Calculated properties

Within PET-MAD-S 1.6+D3(BJ) (machine-learned potential), AsSeCl (P3m1) (+1.5% biaxial strain parallel to (0001)) is found to have a softest optical mode frequency at q = 0 (negative if unstable) of 88.01 1/cm.
Ti3SeO5 (P31m) was studied in HSE06+D3, where its D_calc equals 3.717 g cm⁻³, its average nearest-neighbor distance ⟨d_NN⟩ equals 2.015 Å, its cell parameter a equals 5.281 Å, its c equals 5.596 Å and its average distance from the Se site to its 3 nearest neighbors equals 2.546 Å.
anticotunnite lithium sulfide was studied in r²SCAN (remark: doubtful: two programs disagree under PBEsol), where its c equals 7.223 Å and its average nearest-neighbor distance ⟨d_NN⟩ equals 2.423 Å.
Within WC, MoPd2 (Immm) is found to have an average DOS within approximately ±0.2 eV of the Fermi level of 0.700 states/eV per atom and an avg. Fermi velocity v_F of 4.493 10⁵ m/s.
Within optB88-vdW, HfTiIr4Zn2 (P4/mmm) is found to have an average DOS within approximately ±0.2 eV of the Fermi level of 0.122 states/eV per atom.
Within HISS, fluorite-type nickel disilicide (+2.25% biaxial strain parallel to (110)) is found to have an average DOS within approximately ±0.2 eV of the Fermi level of 0.230 states/eV per atom, an avg. Fermi velocity v_F of 7.636 10⁵ m/s, a ΔE vs. the undeformed cell of 10.24 meV atom⁻¹ and a half-trace of the in-plane stress tensor (compression negative) of 6.434 GPa.
NaO (P42/mnm) was studied in r²SCAN, where its cell volume per atom equals 14.3 A^3/atom. In experiments on NaO (P-62m), the volume is 12.48 Å³/atom (diffraction).
CuAlSe2 (P42/m) was studied in PBEsol, where its Voigt–Reuss–Hill shear modulus equals 6.32 GPa, its Hill-averaged Young's modulus equals 16.44 GPa, its elastic stiffness coefficient c11 equals 19.87 GPa, its elastic stiffness coefficient c12 equals 12.01 GPa and its elastic stiffness coefficient c13 equals 3.50 GPa.